Within hybrid DFT (HSE06), HfN<sub>4</sub>Ti<sub>2</sub>Zr [Pmm2] is found to have a D(E) averaged from about 0.2 eV below to about 0.2 eV above E<sub>F</sub> of 0.197 states/eV per atom.
Within PET-OMat-S (machine-learned potential), NTaTi [P4/mmm] is found to have a formation energy per atom of -1.11 eV per atom.
Within hybrid DFT (HSE06), hcp silver (+6.75% [0001]/[11-20] shear strain) is found to have a lowest zone-center optical phonon frequency (negative if imaginary) of 62.65 cm^-1.
Within AM05, PdPtSb<sub>2</sub> [P-3m1] is found to have a volume of 20.3 Å³ per atom.
Within DFT (r2SCAN), HgMg<sub>3</sub>Te<sub>4</sub> [Amm2] (ε_[001] = -1%, uniaxial) (remark: without LO-TO splitting) is found to have an ω<sub>max</sub>(Γ) of 279 cm^-1.
Within DFT (r2SCAN), W (tungsten) [P6/mmm] is found to have a volumetric mass density of 18.75 g cm⁻³, a nearest-neighbor distance averaged over all atoms of 2.584 Å, a cell parameter a of 4.672 Å, a cell parameter along the c axis of 2.584 Å and an avg. 1NN shell distance (W site) of 2.874 Å. When W (cubic, Im-3m) is measured, the density is 19.3 g/cm³.
Within hybrid DFT (HSE06), MgTiCuZn [F-43m] (+1% biaxial strain in the (110) plane) is found to have a lowest zone-center optical phonon frequency (negative if imaginary) of 118.6 cm^-1.
Ba<sub>3</sub>Lu<sub>2</sub>S<sub>6</sub> [I4/mmm] was studied in hybrid DFT (HSE06) (remark: doubtful: it includes the strain energy of another functional's geometry), where its formation energy per atom equals -2.26 eV per atom.
Within DFT (r2SCAN), HfSi (hafnium monosilicide) [Fm-3m] is found to have a volume of 19.1 Å³ per atom. Experiment gives HfSi (Pnma) a volume of 16.97 Å³/atom (diffraction).
Within DFT-PBEsol, TiSi4C5 [P3m1] (remark: doubtful) is found to have a hole eff. mass (directional harmonic avg.) of 0.587 m_0.
Al<sub>4</sub>GeIr<sub>5</sub> [P4/mmm] (ε_[110] = -1%, uniaxial) was studied in hybrid DFT (HSE06) (remark: doubtful), where its strain energy per atom equals 1.274 meV atom⁻¹.
AlCNSi [P3m1] was studied in DFT-PBEsol, where its single-crystal elastic constant C33 equals 429.1 GPa, its single-crystal elastic constant C44 equals 114.1 GPa, its Hill-averaged Poisson ratio equals 0.223, its Vickers hardness H<sub>V</sub> from an empirical formula equals 21.55 GPa, its speed of sound (longitudinal, polycrystalline) equals 11.13 km s⁻¹ and its transverse sound velocity v<sub>t</sub> of the polycrystalline aggregate equals 6.649 km s⁻¹.